DFT results

We ran HSE06+D3 on Sb4As2Se3 (P-3m1, #164) and found that its density is 6.63 g/cm³ and its energy above competing phases is 63 meV/atom.
We ran r2SCAN meta-GGA on the (210) surface of Zr6Cu7Zn16 (Fm-3m) and found that its surface energy is 1.76 J/m².
We ran r2SCAN meta-GGA on Tb2(CN2)3 (C2/m, #12) and found that its shear modulus is 45 GPa and its Young's modulus is 120 GPa.
We ran a hybrid's calculation of manganese's light (HSE06 ΔSCF on r2SCAN+U's structure, scaled to measurement) on MgZn2S3 (Cc) and found that its energy of Mn²⁺'s emission is 2.161 eV.
When phoenicochroite (Pb2CrO5) is calculated with r2SCAN meta-GGA, the volume is 16.2 Å³ per atom. Experiment gives it a volume of 15.86 Å³/atom (diffraction).
We ran r2SCAN+rVV10 on Sn2SbTe4 (C2/m) and found that its formation energy is -0.16 eV per atom.
When the (114) surface of ScNi2Ge3 (I4/mmm) (no spin) is calculated with r2SCAN meta-GGA, the surface energy is 1.26 J/m².
When the (001) surface of CdSe2O5 (C2/c) is calculated with r2SCAN+rVV10, the surface energy is 0.39 J/m².
We ran HSE06+D3 on Cs2GeI4 (I4/mmm) and found that its net magnetic moment is 0.00 μB per atom.
We ran HSE06 with spin-orbit coupling where it matters, at 300 K on the magnesium vanadium nitride Mg2VN3 (Cmc21, #36) and found that its density-of-states mass of the electrons in HSE06 is 1.46 mₑ.
We ran HSE06 hybrid DFT on BaAs2O6 (C2/c) and found that its complexity factor of the electrons in HSE06 is 1, its electron mass in HSE06, in the lightest direction is 0.46 mₑ, its electron mass in HSE06, in the heaviest direction is 0.67 mₑ, its least vertical distance from the electrons' band to the next, near its edge, in HSE06 is 1.57 eV, its assured complexity factor of the electrons in HSE06 is 1 and its assured density-of-states mass of the electrons in HSE06 is 0.50 mₑ.
We ran r2SCAN meta-GGA on Sc12C5N (C2/m, #12) and found that its formation energy is -0.71 eV per atom.